* pyrite-type OsSe2(001), film 5.9 angstroms in thickness: PET-OMat-S (machine-learned potential) surface energy 1.04 J/m²
* PtNi3Al4(110) (P4/mmm, no. 123), film 10.2 angstroms in thickness: r2SCAN+rVV10 density of states within about 0.2 eV of the Fermi level 0.413 states/eV per atom
* ordered SnS0.5Se1.5 (Pm, no. 6), 2D sheet, 2-layer stack: HSE (remark: doubtful) ionization potential 6.61 eV
* Zn3CdSn2O8 (Pm, no. 6), V(Zn)^0 (site 1 of 3), 28-atom supercell, referenced to the pure elements: rev-vdW-DF2 (remark: doubtful: it includes the strain energy of another functional's geometry) formation energy 4.76 eV
* WP (P-6m2), (11-20) surface, 6.4 Å film: GGA-PBEsol work function 4.67 eV
* MgAl(10-10) (R-3m, no. 166), film 5.3 angstroms in thickness: GGA-PBE surface energy 0.71 J/m²
* HfGeSi2O8 (P21): MACE-MPA-0 (machine-learned potential) formation energy -2.78 eV per atom
* PbBr2 (Cmce), sheet, 2 layers: rev-vdW-DF2 calculated band gap 2.59 eV [expt.: bulk PbBr2 (Pnma): optical gap = 3.93 eV (8 K, two-photon excitation spectroscopy)]
* LiOH (P4/nmm, no. 129), 2D sheet, thickness 1 layer: PBEsol+D3(BJ) ionization potential 5.06 eV
* HfZrTi6N8 (Amm2): r²SCAN density of states within about 0.4 eV of the Fermi level 0.395 states/eV per atom, energy of mixing from ZrTi3N4 and HfTi3N4 in the Cmmm structure -0.338 meV/atom
* Pt3Se4S2, 2D sheet: PET-MAD-S 1.6 (machine-learned potential) (remark: doubtful: the cell and its end members may not have kept one structure) energy of mixing from PtSe2 and PtS2 as such sheets 5.370 meV/atom
* MnZnSe2(10-10) (P-3m1, no. 164), film 13.0 angstroms in thickness: GGA-PBEsol surface energy 0.50 J/m²
* Sr4Li4Al3Sn (P3m1): LAK (remark: doubtful: it includes the strain energy of another functional's geometry) formation energy -0.16 eV per atom
* ordered Hg0.5Zn0.5S(11-20) (P3m1, no. 156), film 7.9 angstroms in thickness: GGA-PBE ionization potential 5.90 eV
* CrTaC2 (P-6): r2SCAN+rVV10 volume 10.5 Å³ per atom
* KLi3PbO4 (P-1, no. 2): GGA-PBEsol calculated band gap 1.65 eV